Computed values

## V6PtAl (space group Pm-3)
r2SCAN+rVV10 results
remark: doubtful: it includes the strain energy of another functional's geometry
E_f: -0.36 eV atom⁻¹

## BaRu2SnO6 (space group P4/mmm)
PBEsol results
remark: doubtful
R(589 nm): 19.00 %
real refractive index (589 nm): 2.213
absorption index k at 589 nm: 0.778
real refractive index (193 nm): 1.854
absorption index k at 193 nm: 1.930

## double perovskite barium magnesium tungstate (space group Fm-3m)
r2SCAN results
bulk modulus B0: 137 GPa
expt.: bulk modulus 137 GPa (powder, high-pressure equation of state)

## CsBrF2 (space group R-3m), on the lattice of CsClF2
SCAN results
remark: doubtful
harmonic average of the effective mass of holes over crystal directions: 3.487 mₑ

## Zr4CoPt3Ge4 (space group Pm)
SCAN results
calculated VBM–CBM gap: 0.00 eV

## In7AlSb8 (space group Amm2), -1% uniaxial strain parallel to [010]
r2SCAN0 results
calculated direct band gap: 1.504 eV
strain energy per atom: 0.773 meV/atom
uniaxial tensile stress (negative in compression): -0.738 GPa

## Hg3HfSe2Br6 (space group P21/c)
HSE12s results
calculated direct band gap: 3.362 eV

## YAgTe2 (space group P-3m1)
AM05+U results
atomic volume: 27.4 Å³ per atom